Calculated properties

Q: What does GGA-PBE give for orthorhombic K$_{4}$Nb$_{6}$O$_{17}$ (potassium niobium oxide) (Pna2$_{1}$, No. 33)?
A: The ω$_{max}$(Γ) with LO-TO splitting is 900 1/cm.

Q: What does HSE06+D3 give for C15 ScIr2 (Fd-3m)?
A: The a-axis length is 7.255 Å.
Experiment gives it a = 7.347 Å (C15).

Task: estimate the optB88-vdW result for orthorhombic ErBiW$_{2}$O$_{9}$ (erbium bismuth tungsten oxide) (Pnma, No. 62).
Answer: formation energy from the elements -2.57 eV per atom

Q: What does RPA give for Mg3Sb2 (P-3m1) (on the r2SCAN+rVV10 structure)?
A: The formation energy from the elements is -0.53 eV per atom.
When it is measured, the formation enthalpy is -240 kJ/mol, or -0.49 eV/atom (298 K, thermochemical tables).

Task: estimate the HSE result for monoclinic LiH$_{3}$Se$_{2}$O$_{6}$ (Pc, No. 7).
Answer: volume 11.5 Å³ per atom
In experiments on it, the volume is 10.82 Å³/atom (diffraction).

Q: What does HSE give for IrAs3 (Im-3)?
A: The a-axis length is 8.476 Å.
In the lab, it shows a = 8.467 Å (skutterudite, 298 K).

Task: estimate the PBE+D3 result for scheelite-type NaIO4 (I41/a).
Answer: volume 14.2 Å³ per atom
Measurements on it find a volume of 14.18 Å³/atom (diffraction).

Task: estimate the optB88-vdW result for inverse spinel TiFe$_{2}$O$_{4}$ (Imma, No. 74).
Answer: volume 10.7 Å³ per atom
When TiFe2O4 (Fd-3m) is measured, the volume is 11.14 Å³/atom (diffraction).

Task: estimate the GGA-PBEsol result for Mg4Nb2O9 (P-3c1).
Answer: a-axis length 5.161 Å and c lattice constant 13.984 Å
Experiment gives it a = 5.161, c = 14.028 Å (diffraction).

Task: estimate the r²SCAN result for GdB6 (Pm-3m).
Answer: energy of cohesion 6.36 eV per atom

Q: What does PBE+D3 give for rock salt RbI?
A: The calculated electronic band gap is 3.92 eV.
In experiments on it, the band gap is 6.3 eV (NaCl structure).

Task: estimate the HSE06, corrected for spin-orbit coupling result for AgVO2(IO3)2 (Pccn).
Answer: calculated smallest direct gap 2.98 eV

Task: estimate the HSE06+D3 result for wulfenite (MoPbO$_{4}$) (remark: D3 may have made this false; of the electrons alone, at long wavelengths).
Answer: refractive index n 2.16 and birefringence Δn 0.0788
In the lab, MoPbO4 (I41/a) shows a refractive index of 2.4 (wulfenite, at 589 nm, single value listed) and a size of the birefringence of 0.12 (wulfenite, single crystal, at 589 nm).

Q: What does r2SCANh give for Heusler SnNbNi$_{2}$?
A: The volume is 14.4 Å³ per atom.
Experimentally, SnNbNi2 (Fm-3m) has a volume of 14.74 Å³/atom (diffraction).

Task: estimate the r²SCAN result for cubic SnNb$_{3}$.
Answer: net magnetization 0.13 μB per atom

Q: What does r2SCAN+rVV10 give for Heusler Rh2MnSn (Fm-3m)?
A: The formation energy from the elements is -0.62 eV per atom.

Q: What does BEEF-vdW give for orthorhombic EuF$_{3}$ (remark: in its own antiferromagnetic order)?
A: The net magnetization is 0.00 μB per atom.

Task: estimate the vdW-DF3-opt2 result for pyrite CoS$_{2}$.
Answer: a-axis length 5.466 Å
When it is measured, a = 5.53 Å (cP12).

Task: estimate the vdW-DF3-opt2 result for BaTiSi3O9 (P-6c2).
Answer: volume 13.5 Å³ per atom
Experimentally, BaTiSi3O9 (P-6c2) has a volume of 13.31 Å³/atom (diffraction).

Q: What does PBE0 give for wurtzite CdSe (P63mc)?
A: The calculated smallest direct gap is 2.13 eV.
Measurements on it find a band gap of 1.7 eV (300 K).

Q: What does vdW-DF3-opt2 give for spinel Cr$_{2}$CdSe$_{4}$?
A: The calculated smallest direct gap is 0.34 eV.
Measurements on Cr2CdSe4 (Fd-3m) find a band gap of 1.3 eV (spinel, 298 K, approximate).

Q: What does r2SCAN+D3 give for monoclinic K$_{3}$YF$_{6}$ (potassium yttrium fluoride) (P2$_{1}$/c, No. 14)?
A: The volume is 18.2 Å³ per atom.

Task: estimate the r2SCAN+rVV10 result for monoclinic KCu$_{3}$S$_{2}$ (potassium copper sulfide) (C2/m, No. 12).
Answer: energy of cohesion 3.82 eV per atom

Task: estimate the RPBE result for Na2CdSnS4 (C2).
Answer: formation energy from the elements -0.79 eV per atom